Computed values

GGA-PBE predicts that Ge1 O6 Si2 in C222 (P = 8 GPa) has a volume of 14 Å³/atom.
GGA-PBE gives Co3 Te4 in Fd-3m (+3% biaxial strain parallel to (001), zero out-of-plane strain) a density of states within about 0.4 eV of the Fermi level of 0.756 states/eV per atom, a spin polarisation near the Fermi level of -21.99 %, a largest spin moment on one atom of 0.792 μB and a mean in-plane stress, positive in tension of 4.748 GPa.
GGA-PBEsol gives Pb1 Si2 in P3m1 (at the lattice parameters of SnSi2) a density of states within about 0.4 eV of the Fermi level of 0.295 states/eV per atom.
GFN1-xTB (tight binding) gives SiGe in P-6m2 (at 1.5 GPa) a volume of 23 Å³/atom.
r²SCAN+D4 predicts that β-quartz silica (shear strain of +1.5% between the [11-20] and [1-100] directions) has a theoretical smallest direct gap of 6.323 eV. In experiments on unstrained SiO2 (P42/mnm), the optical gap is 8.75 eV (single crystal, 290 K, optical absorption threshold).
GGA-PBEsol gives C14 TaCr2 a volume of 13 Å³/atom. As measured, TaCr2 (P63/mmc) has a volume of 14.11 Å³/atom (diffraction).
TPSS predicts that Cr2 I2 O1 Te1 in Pmm2 has a net moment of 1.0 μB/atom.
PBE+U predicts that Ba1 Co2 O5 Sc1 in P4/nmm has a largest spin moment on one atom of 2.890 μB.
PET-OMat-S (machine-learned potential) predicts that Nb3 O8 W1 in Cmmm (-1% (010) biaxial strain) has a volume of 12 Å³/atom.
PET-OMat-S (machine-learned potential) gives N5 Nb1 Ti3 Zr1 in I4mm (-1.5% (001) biaxial strain) an energy relative to the unstrained cell of 8.952 meV/atom and a mean in-plane stress, positive in tension of -8.688 GPa.
LDA gives As2 Ga3 Sb1 in I-4m2 (at the lattice parameters of Al3As2Sb) a bulk modulus of 63 GPa.
GGA-PBE gives In3 La1 in Pm-3m a bulk modulus of 51 GPa.
PBE+D4 gives Ag1 Cs1 O1 in I4/mmm a mean electron mass of 0.50 m_e.
GGA-PBEsol predicts that Ga3AlAs4 in Cm (+1% biaxial strain in the (001) plane) has a theoretical smallest direct gap of 0.537 eV. Experiment gives Ga0.75Al0.25As (alloy, F-43m) a band gap of 1.81 eV (film, 300 K, direct, reflectivity).
SCAN gives M-type lutetium tantalate a theoretical smallest direct gap of 4.635 eV.
r²SCAN+SOC gives Ga5 N8 Sc3 in P3m1 an energy of formation of -1.0 eV/atom.